First-principles data

Sn3SeO6 (P-1), -1.6% biaxial strain parallel to (001) by DFT-LDA (remark: doubtful) -> hole effective mass (harmonic mean over directions) 1.807 m0
IrPtO4 (Cmmm) by SevenNet-0 (machine-learned potential) -> G_VRH 50.88 GPa, modulus of elasticity (Hill average) 142.2 GPa
TaTiSi2 (Cmmm), -1% biaxial strain parallel to (001) by DFT (PBE) -> D(E) averaged from about 0.2 eV below to about 0.2 eV above EF 0.552 states/eV per atom, strain energy 2.128 meV per atom, direction-averaged in-plane stress σip (positive for tension) -1.964 GPa
Ge2Ga2Te5 (P-3m1), -1% biaxial strain in the (0001) plane by rev-vdW-DF2 -> V/N 26.9 Å3/atom
ordered W0.5Mo0.5O3 (P4/mmm), 16 GPa by r2SCAN meta-GGA -> volume change -5.641 %
ordered Hf0.25Ti0.25Zr0.5Se2 (I-42m) by MACE-MPA-0 (machine-learned potential) (remark: without LO-TO splitting) -> highest phonon wavenumber at q = 0 (without LO–TO splitting) 239 cm-1
zeta′-Au5Sn by PW91 -> D(E) averaged from about 0.2 eV below to about 0.2 eV above EF 0.282 states/eV per atom
Mo3SSe3Te2, sheet by DFT (PBEsol) (remark: doubtful) -> CBM depth below vacuum 3.85 eV
ordered Sn0.5Ge0.25Si0.25O2 (I-4) by revTPSS (remark: doubtful: it includes the strain energy of another functional's geometry) -> enthalpy of formation -1.87 eV per atom
HfSnSSe3 (P3m1) by SevenNet-l3i5+D3(BJ) (machine-learned potential) -> elastic stiffness c44 10.20 GPa, polycrystalline Poisson's ratio ν (Hill average) 0.280
ordered SnS1.25Te0.25Se0.5 (Cm) by r2SCAN meta-GGA -> a 13.06 Å, lattice parameter b 7.615 Å, lattice constant c 7.578 Å, density 4.905 g/cm3, mean distance to the closest neighbouring atom 2.634 Å, conventional unit cell angle β 124.2 °
CsTlAs2F12 (P-1) by DFT (PBEsol) -> electron effective mass 1.16 m0
LuCu2InO4 (P-3m1) by r2SCAN+D3(BJ) -> K0 141 GPa
MgMnSe2 (P-4m2) by PBE+U -> electron effective mass 0.22 m0
TiAl2 (Cmmm) by PET-OMAD-S (machine-learned potential) -> V/N 15.6 Å3/atom; vs experiment: volume = 16.09 Å³/atom (diffraction)
WAl5 (P6322), uniaxially strained by +1.6% along [0001] by PET-MAD-S 1.6 (machine-learned potential) -> V/N 15.2 Å3/atom
L12 TiRh3 by DFT (PBE) (remark: doubtful) -> mean Fermi velocity ⟨vF⟩ 3.993 10⁵ m/s
ThPt2Si2 (I4/mmm) by AM05 -> D(E) averaged from about 0.2 eV below to about 0.2 eV above EF 0.493 states/eV per atom
cobalt chloride (P-3m1), in the CoBr2 lattice by rVV10 -> min. optical phonon freq. at Γ (imag. as negative) 140.0 cm-1
AgAlSSe (R3m) by r2SCAN meta-GGA -> min. optical phonon freq. at Γ (imag. as negative) 44.00 cm-1
L10 MgIn, -1% biaxial strain parallel to (110) by AM05 -> D(E) averaged from about 0.2 eV below to about 0.2 eV above EF 0.387 states/eV per atom, mean Fermi velocity ⟨vF⟩ 13.14 10⁵ m/s, strain energy 1.510 meV per atom, direction-averaged in-plane stress σip (positive for tension) -1.012 GPa
NaPb (P4/mmm) by revPBE -> V/N 30.8 Å3/atom; vs experiment: NaPb (I41/acd): volume = 31.04 Å³/atom (diffraction)
Pb6SSe2Te3 (C2) by HSE06@PBE -> calculated band gap Eg 0.91 eV
PbCdGeTe4 (I-4) by GLLB-SC -> hole effective mass (harmonic mean over directions) 0.552 m0
orthorhombic zinc silicon nitride (Pna21), +3% strain along [010], no Poisson relaxation by DFT (PBE) -> electron effective mass 0.31 m0
NbW3S7Se (Pm), -1% biaxial strain in the (001) plane by GFN1-xTB (tight binding) -> V/N 16.7 Å3/atom
t-hafnium oxide by PBE0@PBE -> calculated Eg^dir 7.333 eV; vs experiment: HfO2 (monoclinic, P21/c): smallest direct gap = 5.61 eV (powder, 300 K, diffuse reflectance)
Cu2CdSnO4 (I4mm), 15 GPa by rev-vdW-DF2 -> V/N 11.1 Å3/atom
Er6Co2Sn (Immm) by DFT (PBE) -> a 9.383 Å, lattice parameter b 9.494 Å, lattice constant c 9.863 Å
θ-alumina, -1.5% biaxial strain parallel to (001) by DFT-LDA -> calculated band gap Eg 5.03 eV; vs experiment: unstrained Al2O3 (θ, C2/m): band gap = 7.4 eV
Pb2BiTaO6 (R-3) by PBE0@PBE -> calculated band gap Eg 3.59 eV
MoAl (P-6m2) by DFT-LDA -> D(E) averaged from about 0.2 eV below to about 0.2 eV above EF 0.639 states/eV per atom, mean Fermi velocity ⟨vF⟩ 5.930 10⁵ m/s